| Crystal | Symmetry | Case | measured | Theory | Remark | Result |
|---|---|---|---|---|---|---|
| wurtzite CdS | P63mc | - | volume = 25.12 Å³/atom (diffraction) | SCAN | - | mean atomic volume 25.2 A^3/atom |
| ordered Ge0.25Si0.75 | P3m1 | uniaxial strain ∥ [0001]: +1.6% | - | PBE | - | mean atomic volume 21.5 A^3/atom |
| CdTe | P63/mmc | - | - | LDA | doubtful: it includes the strain energy of another functional's geometry | E − E_rocksalt 40.37 meV per atom |
| LuPb2 | I4/mmm | - | - | PBE | - | c-axis resistivity–mean free path product 10.70 10⁻¹⁶ Ω m² |
| BaP2 | P6/mmm | - | - | PBE | - | density 4.448 g cm⁻³; nearest-neighbor distance averaged over all atoms 2.790 Å; lattice parameter a 4.306 Å; c-axis lattice parameter 4.634 Å; mean distance between the phosphorus site and the 3 closest atoms 2.486 Å |
| Fe2PtNi | I4/mmm | - | - | PBE | - | magnetic moment per atom 1.64 μ_B/atom |
| Te2MoO9 | Cmmm | - | - | PET-OMat-S (machine-learned potential) | - | mean atomic volume 15.0 A^3/atom |
| Pb2HfZrO6 | R3m | biaxial ε_∥ = +2.4%, (11-20) plane | - | PBE | - | strain along the (11-20) plane normal -1.724 % |
| Pb2ZrSnO6 | P4mm | +0.5% biaxial strain in the (110) plane | - | PBEsol | - | mean atomic volume 14.2 A^3/atom |
| Sr3Ni2MoO9 | P63/mmc | - | - | r2SCAN | - | maximum local spin moment 1.080 μ_B |
| V9FeO15F5 | Amm2 | - | - | r2SCAN | - | maximum local spin moment 4.090 μ_B |
| LaGe2 | P-3m1 | - | - | PBEsol | - | density of states N(E) averaged over approximately E_F ± 0.2 eV 0.617 states/eV per atom; average v_F 5.671 10⁵ m/s |
| ordered WSe1.5Te0.5 | - | two-dimensional (2D) nanosheet, in-plane uniaxial ε = +1.5%, ⊥ shortest lattice translation | - | PBEsol | - | in-plane lateral strain -0.233 % |
| WC-type MoC | - | - | - | SevenNet-0 (machine-learned potential) | - | mean atomic volume 10.5 A^3/atom |
| alpha-Ge3N4 | - | pressurized to 16 GPa | - | PBEsol | - | lowest optical-branch frequency at the BZ center (negative for an imaginary mode) 101.7 cm^-1 |
| ordered NaMg0.5Cd0.5 | P63/mmc | - | - | LDA | - | lattice parameter a 4.998 Å; c-axis lattice parameter 9.508 Å; density 2.950 g cm⁻³; nearest-neighbor distance averaged over all atoms 3.009 Å |
| TaW3GeSi7 | Cm | +4.5% uniaxial deformation along [010], cell otherwise fixed | - | r2SCAN | - | nearest-neighbor distance averaged over all atoms 2.620 Å; smallest first-neighbour distance of silicon 2.590 Å; largest Si–ligand distance in the first coordination shell 2.739 Å |
| Ta5NbC6 | Pmmm | (001) in-plane biaxial strain of +1.5%, no out-of-plane cell relaxation | - | PET-MAD-S 1.6 (machine-learned potential) | - | strain-induced change in total energy 8.888 meV per atom; ⟨σ_∥⟩ (tension positive) 8.237 GPa |
| TaNbCo4 | R-3m | +4.5% biaxial strain in the (0001) plane, other dimensions held | - | PBEsol | - | calculated VBM–CBM gap 0.00 eV |
| ordered CoGe0.5Si0.5 | P21/m | - | - | optB88-vdW | doubtful: it includes the strain energy of another functional's geometry | heat of formation -0.32 eV/atom |
| GaAlP2 | Cm | on the lattice of InAlP2 | - | PBEsol | - | nearest-neighbor distance averaged over all atoms 2.452 Å; mean distance between the gallium site and the 4 closest atoms 2.453 Å |
| Cu | - | biaxial ε_∥ = +3%, (110) plane | unstrained Cu (Fm-3m): volume = 11.50 Å³/atom (diffraction) | PET-OMAD-S (machine-learned potential) | - | mean atomic volume 11.8 A^3/atom |
| Sn2Ge2P2IBr | - | two-dimensional (2D) nanosheet, under an in-plane biaxial strain of -0.75% | - | PBEsol | doubtful | valence band maximum below the vacuum level 5.18 eV |
| Zn4InGaO7 | P63/mmc | +1.2% biaxial strain in the (0001) plane | - | PBE | - | CBM effective mass 0.16 mₑ |
| Fe2Co2PtNi | P4mm | biaxial ε_∥ = +1.2%, (001) plane | - | PBEsol | - | calculated VBM–CBM gap 0.00 eV |
| cubic SrRuO3 | - | - | SrRuO3 (Pnma): ordered moment = 1.4 μB (for Ru, neutron powder diffraction) | r2SCAN | - | density of states N(E) averaged over approximately E_F ± 0.2 eV 0.235 states/eV per atom; spin polarisation in the vicinity of the Fermi level -59.94 %; maximum local spin moment 1.618 μ_B |
| HfZrO4 | P21/m | -0.8% biaxial strain in the (001) plane | - | PBEsol | - | lattice parameter a 5.112 Å; lattice parameter b 3.542 Å; c-axis lattice parameter 7.183 Å; density 8.522 g cm⁻³; nearest-neighbor distance averaged over all atoms 2.065 Å; smallest first-neighbour distance of zirconium 2.069 Å |
| In3Al2P3As2 | Cm | biaxial ε_∥ = +1.5%, (001) plane | - | PBEsol | - | CBM effective mass 0.07 mₑ |
| Sr2TiNbO6 | P4/mmm | biaxial ε_∥ = +1.6%, (110) plane | - | WC | - | density of states N(E) averaged over approximately E_F ± 0.2 eV 0.215 states/eV per atom; strain-induced change in total energy 7.527 meV per atom; ⟨σ_∥⟩ (tension positive) 5.887 GPa |
| wurtzite CdSe | - | - | volume = 28.05 Å³/atom (diffraction) | r2SCAN | - | mean atomic volume 28.9 A^3/atom |
| Ag2TaNbO6 | R3 | - | - | LDA (VWN) | - | calculated VBM–CBM gap 2.00 eV |
| MgZnO2 | R-3m | +1.2% biaxial strain in the (0001) plane | - | PBEsol | without LO-TO splitting | top zone-centre optical mode 524 cm^-1 |